| crystal | space group | case | lab value | functional | atomic volume [Å^3/atom] |
|---|---|---|---|---|---|
| scandium gallium aluminum nitride (ScGa2AlN4) | Cm | - | - | PBE | 12 |
| SnSi2O6 | C2/c | -1% biaxial strain in the (100) plane | - | rigid-ion Morse (force field) | 12 |
| WN (tungsten mononitride) | P6_3mc | -3.6% biaxial strain in the (0001) plane | unstrained WN (P-6m2): volume 10.23 Å³/atom (diffraction) | SCAN | 11 |
| cubic lithium antimonide | - | +1.2% biaxial strain in the (111) plane | unstrained Li3Sb (Fm-3m): volume 17.64 Å³/atom (diffraction) | PBEsol | 18 |
| Ga7AlP3As5 | Cm | -0.8% biaxial strain in the (001) plane | - | GFN1-xTB (tight binding) | 23 |
| Ba3Ni4Pb4 | I-43m | - | - | PBE | 26 |
| In4P2AsSb | Pm | - | - | PET-OMat-S+D3(BJ) (machine-learned potential) | 29 |
| Co4Ni4Si3Ge | Pm | - | - | GFN1-xTB (tight binding) | 11 |
| SnPtTe4 | P2/m | - | - | PBEsol | 27 |
| yttrium scandium gallium nitride (Y3Sc2GaN6) | P3m1 | - | - | PBEsol | 12 |
| vacancy-ordered double perovskite Cs2TeBr6 | Fm-3m | - | volume 35.71 Å³/atom (diffraction) | PBEsol | 36 |
| ordered Rb0.5K0.5H | P4/mmm | - | - | PET-OMAD-S (machine-learned potential) | 24 |
| In4NPAs2 | R3m | -1.5% uniaxial strain along [0001] | - | MACE-MPA-0 (machine-learned potential) | 25 |
| PbCdSeTe | R3m | -0.5% biaxial strain in the (0001) plane | - | PET-MAD-S 1.6 (machine-learned potential) | 29 |
| AlH3 (aluminum hydride) | R-3c | -0.75% biaxial strain in the (10-10) plane | unstrained AlH3 (Pnnm): volume 9.52 Å³/atom (293 K, diffraction) | r²SCAN | 8 |
| ordered CdSe0.25Te0.75 | P3m1 | +1% biaxial strain in the (0001) plane | - | bond-order (force field) | 33 |
| tantalum bromide (Ta2Br) | C2/m | - | - | PBEsol | 19 |
| TiN (titanium nitride) | - | - | volume 9.51 Å³/atom (diffraction) | r²SCAN | 10 |
| Al2ZrO5 | Cmcm | +2% biaxial strain in the (001) plane | - | rigid-ion Morse (force field) | 11 |
| In4Al2P5Sb | Cm | - | - | GFN1-xTB (tight binding) | 25 |
| Cs2InScBrCl5 | I4mm | - | - | PET-OMat-S (machine-learned potential) | 36 |
| ordered Cd0.625Zn0.375Te | Cm | - | - | Stillinger-Weber (force field) | 32 |
| zinc-blende cadmium sulfide | F-43m | - | volume 24.81 Å³/atom (diffraction) | PET-OMat-S (machine-learned potential) | 26 |
| ordered Ge0.5Si2.5N4 | Pm | +1.5% biaxial strain in the (001) plane | - | GFN1-xTB (tight binding) | 12 |
| θ-Al2O3 | C2/m | +1.5% biaxial strain in the (001) plane | unstrained Al2O3 (C2/m): volume 9.37 Å³/atom (diffraction) | rigid-ion Morse (force field) | 9 |
| strontium arsenide (Sr3As4) | Fdd2 | - | volume 28.30 Å³/atom (diffraction) | r²SCAN | 29 |
| TiSiO4 (titanium orthosilicate) | C2 | - | - | PBE | 19 |
| strontium vanadium manganese oxide (Sr3VMnO8) | R3m | +2% biaxial strain in the (0001) plane | - | PBEsol | 14 |
| InScGaAlO6 | R3 | - | - | SevenNet-0 (machine-learned potential) | 11 |
| Ge5C7 | P3m1 | - | - | PBE | 12 |
| Fe-Co-Pd compound FeCo5Pd2 | P3m1 | - | - | LDA | 11 |
| Hf8C3N3 | C2/m | C2/m order with 33% unlike pairs | - | SevenNet-0 (machine-learned potential) | 14 |